DFT results

LDA predicts that rhombohedral Ca2Pt3O8 [R-3m, no. 166] has a cell parameter a of 6.192 Å, a unit-cell parameter c of 15.02 Å, a crystal density of 7.924 g/cm^3, a mean nearest-neighbor separation of 2.051 Å and a mean interatomic distance between calcium and its 6 nearest neighbouring atoms of 2.319 Å. When it is measured, a = 6.196, c = 15.404 Å (diffraction).
LDA gives the (11-20) surface of trigonal AlBN2 [P3m1, no. 156] (film 4.3 angstroms in thickness) a conduction band minimum below the vacuum level of 3.45 eV.
r2SCAN predicts that Al_In^{0} in trigonal InAlSb2 [P3m1, no. 156] (supercell of 36 atoms) has an average outward movement of the atoms coordinating the defect site of -0.120 Å and a max. displacement of host atoms of 0.132 Å.
PBEsol predicts that cubic titanium orthosilicate [F-43m, no. 216] has a total (electronic + ionic) dielectric constant of 4.9. Measurements on Ti0.5Si0.5O2 (alloy) find a static permittivity of 23 (sol-gel film calcined at 600 C, 0.5 kHz to 13 MHz, approximate).
MACE-MPA-0 (machine-learned potential) predicts that Sc substituting for Ti in TiSi [Cmmm] (1 in 16) has a substitutional energy of 0.18 eV.
PBE+D3(BJ) gives S substituting for Se (next to 1 Cd and 3 Zn) in CdZnSe2 [P3m1] (1 in 18) a computed largest energy gap near the Fermi level of 0.869 eV and a computed E_gap (HOMO-LUMO) of 0.869 eV. Experimentally, undoped CdZnSe2 (alloy, F-43m) has a band gap of 2.1 eV (experimental value quoted from Adachi's 2009 compilation).
PET-OMat-S (machine-learned potential) gives Al2In2BP5 [Cm] a V/N of 20.6 Å³/atom.
LDA gives hexagonal TiGeO4 [P63mc, no. 186] (remark: doubtful: the cell and its end members may not have kept one structure) a ΔH_mix relative to TiO2 (P63/mmc) and GeO2 (P63/mmc) of -62.35 meV/atom.
SCAN gives the (110) surface of zinc-blende BP [F-43m] (8.0 Å film) a computed E_gap of 0.85 eV. Experiment gives bulk BP (adamantine, F-43m) a band gap of 2.0 eV (300 K).
PBEsol predicts that the (11-20) surface of rhombohedral nickel monoaluminide [R-3m, no. 166] (film 6.8 angstroms in thickness) has a surface formation energy of 1.94 J/m2.
PBEsol predicts that zinc telluride has a cell parameter a of 6.068 Å, a crystal density of 5.737 g/cm^3, a mean nearest-neighbor separation of 2.628 Å and a mean interatomic distance between tellurium and its 4 nearest neighbouring atoms of 2.628 Å. When it is measured, a = 6.104 Å (300 K) and the density is 5.51 g/cm³ (cubic, 298 K).
HSE06@PBE predicts that orthorhombic GaAlN2 [Pmn21, no. 31] has a computed minimum direct energy gap of 4.046 eV.
LDA gives Ni_i^{0} in rhombohedral Ti2RuNiSi2 [R-3m, no. 166] (supercell of 24 atoms) a DOS near E_F (about ±0.4 eV) of 0.650 states/eV per atom.
PBEsol predicts that cubic titanium [Fm-3m, no. 225] has a DOS near E_F (about ±0.4 eV) of 1.629 states/eV per atom.
SevenNet-l3i5 (machine-learned potential) gives MgZn3O4 [P3m1] a V/N of 12.4 Å³/atom.
revPBE predicts that the (10-10) surface of 2H-elemental silver (film 12.3 angstroms in thickness) has a DOS near E_F (about ±0.2 eV) of 0.281 states/eV per atom.
WC predicts that Va_Ta^{0} in orthorhombic NbTaTi2Si4 [Pmmm, no. 47] (supercell size: 32 atoms, reference: pure elements) (remark: doubtful: it includes the strain energy of another functional's geometry) has a defect formation enthalpy ΔH_f of 2.00 eV.
PBEsol predicts that fergusonite yttrium orthoniobate has a V/N of 12.1 Å³/atom. In experiments on it, the volume is 12.22 Å³/atom (diffraction).
r2SCAN+D4 predicts that a (101) film of BaZn2As2 (≈8-Å-thick layer with the outermost As substituted by Bi, indices in the ordered crystal's lattice basis) has a work function Φ of 3.65 eV.
PBE+D3(BJ) gives a sheet of monoclinic TaSnSe4 [P2/m, no. 10] (layer number N = 1) a ΔE_f of -0.43 eV atom⁻¹.
r2SCAN predicts that the (0 0 1) surface of orthorhombic MoFe2B4 [Immm, no. 71] (film 6.2 angstroms in thickness) has a DOS near E_F (about ±0.2 eV) of 0.314 states/eV per atom, a spin polarization P close to the Fermi level of -25.43 % and a largest local spin magnetic moment μ_spin of 1.983 μ_B.
PBE gives the (0 1 0) surface of monoclinic Sb4Se3Te3 [C2/m, no. 12] (film 6.2 angstroms in thickness) a work function Φ of 4.81 eV.
r2SCAN+rVV10 predicts that Pb_In (next to 6 Te) in rhombohedral tetraindium tritelluride [R-3m, no. 166] (substituted fraction x = 1/16) has a substitutional energy of -0.14 eV.
PBE+D3(BJ) predicts that hexagonal KCaCO3F [P-6m2, no. 187] has a V/N of 14.4 Å³/atom. Measurements on it find a volume of 14.32 Å³/atom (293 K, diffraction).